First-principles data

Formula & Space group & System & Method & Remark & Result & experimental value \\
\hline
GaIn3Se2S2 & R3m & +3% strain along [11-20], no Poisson relaxation & HSE06+D3(BJ) & without LO-TO splitting & highest-frequency Γ mode without LO–TO splitting 292 1/cm & - \\
SnCuPTe & R3m & fixed CuSnAsTe cell & DFT (PBEsol) & without LO-TO splitting & highest-frequency Γ mode without LO–TO splitting 314 1/cm & - \\
lithium niobate-type TiMgO3 & - & +2% strain along [11-20], no Poisson relaxation & hybrid DFT (HSE06) & - & theoretical lowest direct bandgap 5.271 eV & unstrained TiMgO3 (R-3): band gap = 3.7 eV (298 K) \\
Hf3Ti3In2 & C222 & - & r2SCAN+D3(BJ)-ATM & doubtful: the average over energy may be far from the value at the Fermi level itself, and can even change the other way & D(E) averaged from about 0.4 eV below to about 0.4 eV above EF 0.891 states/eV per atom & - \\
FeCo2MnN & P4/mmm & - & DFT-LDA & - & formation energy from the elements -0.16 eV per atom & - \\
Al2Se5 & I4/m & - & PET-OMAD-S (machine-learned potential) & - & average volume per atom 23.5 Å^3/atom & - \\
Mo2GeSi3 & Pmm2 & fixed Ti2GeSi3 cell & BEEF-vdW & - & D(E) averaged from about 0.2 eV below to about 0.2 eV above EF 0.360 states/eV per atom & - \\
VZn2AcN4 & I-42m & +1% [001] uniaxial strain & r2SCAN+rVV10+SOC & - & theoretical Eg 1.43 eV & - \\
Pb2Zn4Se4TeS & Cm & - & r2SCANh & - & theoretical Eg 2.06 eV & - \\
Ag4IClBr2 & I-4 & - & DFT (PBEsol) & - & conduction-band effective mass 0.18 m_0 & - \\
InAu4Ni & P4/mmm & fixed NiAu4Ag cell & DFT (r2SCAN) & - & mean distance to the closest neighbouring atom 2.756 Å; In-site bond length averaged over the 12 nearest neighbours 2.930 Å & - \\
HfRb2BrI5 & I4mm & fixed Cs2HfBrI5 cell & r2SCAN+SOC & - & theoretical lowest direct bandgap 2.268 eV & - \\
Au2Sn & Cmc21 & - & r2SCAN+SOC & - & formation energy from the elements -0.03 eV per atom & - \\
AlLiSe2 & P-4m2 & - & hybrid DFT (HSE06) & - & theoretical lowest direct bandgap 3.329 eV & AlLiSe2 (Pna21): band gap = 3.6 eV (powder, optical band gap) \\
Al5CuY3 & P-62m & - & hybrid DFT (HSE06) & - & D(E) averaged from about 0.2 eV below to about 0.2 eV above EF 0.348 states/eV per atom & - \\
NbFr2SeI5 & I4mm & - & hybrid DFT (HSE06) & - & conduction-band effective mass 1.12 m_0 & - \\
HgTe & F-43m & +3% uniaxial strain along [111], other dimensions held & Stillinger-Weber (force field) & - & E(ε) − E(0) 6.074 meV per atom; longitudinal stress in uniaxial tension (+) or compression (−) 1.902 GPa & - \\
TaAu3 & P4/mmm & - & WC & - & D(E) averaged from about 0.2 eV below to about 0.2 eV above EF 0.543 states/eV per atom; avg. Fermi velocity vF 6.539 10⁵ m/s & - \\
layered hexagonal MoMgN2 & - & - & DFT (PBEsol) & without LO-TO splitting & highest-frequency Γ mode without LO–TO splitting 779 1/cm & - \\
IrPt2Al2 & P-3m1 & at 20 GPa & DFT (r2SCAN) & without LO-TO splitting & highest-frequency Γ mode without LO–TO splitting 413 1/cm & - \\
Mg3Zn2O5 & C2/m & +1.5% biaxial strain in the (010) plane & DFT (PBEsol) & - & average volume per atom 9.7 Å^3/atom & - \\
Mg4SrAsP7 & P1 & - & DFT (PBEsol) & - & formation energy from the elements -0.51 eV per atom & - \\
TaNbMo8 & Cmmm & +2% biaxial strain in the (001) plane, other dimensions held & DFT (PBEsol) & - & lowest zone-centre optic mode frequency (negative when imaginary) 103.7 1/cm & - \\
Fe3Ru3Zr2HfSi3 & Imm2 & - & hybrid DFT (HSE06) & - & average volume per atom 13.7 Å^3/atom & - \\
Fe2Mn4GeSi & P-4m2 & at 16 GPa & DFT (PBEsol) & - & lowest zone-centre optic mode frequency (negative when imaginary) 168.3 1/cm & - \\
Mo3S3Se2Te & P3m1 & -0.8% [1-100] uniaxial strain & r2SCAN+D3(BJ) & without LO-TO splitting & highest-frequency Γ mode without LO–TO splitting 456 1/cm & - \\
alpha-AlAsO4 & - & (0001) plane strained biaxially by -0.75% & DFT (PBEsol) & - & lowest zone-centre optic mode frequency (negative when imaginary) 45.82 1/cm & - \\
HgCd4S5 & I-4m2 & - & DFT (PBEsol) & - & bulk modulus B 61 GPa & - \\
Pb3S2BrCl & Cm & - & DFT (r2SCAN) & - & harmonic mean of the directional hole effective masses 0.387 m_0; maximum phonon frequency at Γ (simulation cell) 238.5 1/cm; energy relative to the composition-weighted average of Pb3S2Br2 and Pb3S2Cl2 in their C2/m forms 1.099 meV per atom & - \\
NiTa & P4/nmm & - & DFT-LDA & - & average volume per atom 13.7 Å^3/atom & - \\
MgRbAs3O6 & R3 & - & r2SCAN+D3(BJ)-ATM & - & harmonic mean of the directional hole effective masses 2.046 m_0 & - \\
PdKCsBr4 & I-4m2 & - & MACE-MPA-0 (machine-learned potential) & - & average volume per atom 42.4 Å^3/atom & - \\